First-principles data

Formula & Space group & Case & Functional & Remark & Formation energy [eV/atom] & expt. \\
\hline
FeMoCoPt & P4/nmm & 1:1 superlattice & BEEF-vdW & - & -0.1 & - \\
Au₂Zn₃Cu₃ & Pmmm & 1:1 superlattice & DFT-PBEsol & - & -0.1 & - \\
Li₂AuSb & F4̄3m & - & DFT-PBEsol & - & -0.6 & - \\
V₄InGaC₂ & P6̄m2 & 3:3 superlattice & MACE-MPA-0 (machine-learned potential) & - & -0.5 & - \\
Ti2W4MnCo & P21/m & 2 + 2 superlattice & vdW-DF2 & doubtful: it includes the strain energy of another functional's geometry & 0.0 & - \\
Zr₂HfTiSi₄ & P2₁ & 2:2 superlattice & PET-MAD-S 1.6 (machine-learned potential) & - & -0.9 & - \\
K₂ZnCdF₆ & P4/mmm & 1:1 superlattice & BLYP+D3(BJ) & doubtful: it includes the strain energy of another functional's geometry & -2.7 & - \\
hexagonal MgB₂ & - & - & RPA@r2SCAN & - & -0.2 & formation enthalpy = -51.5 kJ/mol (calorimetry) \\
TiSnS4 & P2221 & 2 + 2 superlattice & DFT-r2SCAN & - & -0.8 & - \\
BaCaSeTe & P2₁/m & - & PET-OMAD-S (machine-learned potential) & - & -1.8 & - \\
ZnPd₃Cu₂ & P3̄m1 & - & DFT-PBEsol & - & -0.3 & - \\
AlSe & I4/mmm & - & PET-OMAD-S (machine-learned potential) & - & -0.6 & - \\
Ti₂Cu₃Ag₃ & Pmm2 & 1:1 superlattice & DFT-r2SCAN & - & 0.1 & - \\
Sr₂Pd₂Ga & Fdd2 & - & PET-OMat-S (machine-learned potential) & - & -0.7 & - \\
RhIn₂ & Fm3̄m & - & DFT (LDA) & doubtful: it includes the strain energy of another functional's geometry & -0.3 & - \\
Fe₂Ni₅Pd₅ & Pmma & 2:2 superlattice & DFT-r2SCAN & - & -0.1 & - \\
AgCdInS₃ & Cm & - & PET-OMat-S (machine-learned potential) & - & -0.5 & - \\
LaRu₂AsSi & I4mm & - & DFT-PBEsol & - & -0.9 & - \\
Pd2AlSn & Pmc21 & 1 + 1 superlattice & MACE-MPA-0 (machine-learned potential) & - & -0.6 & - \\
MgY₃C & Pm3̄m & - & r2SCAN+D3(BJ)-ATM & - & -0.3 & - \\
NbB₂ & R3̄m & - & rSCAN & doubtful: it includes the strain energy of another functional's geometry & -0.7 & NbB2 (P6/mmm): formation enthalpy = -255.9 kJ/mol (298 K, fluorine bomb calorimetry) \\
L12 TiCo₃ & Pm3̄m & - & DFT-PBEsol & - & -0.3 & - \\
RbTlF₂ & Amm2 & 1:1 superlattice & r2SCAN+rVV10 & - & -2.4 & - \\
Rb₄ZnCdPbSn & Cm & - & DFT-r2SCAN & - & -0.2 & - \\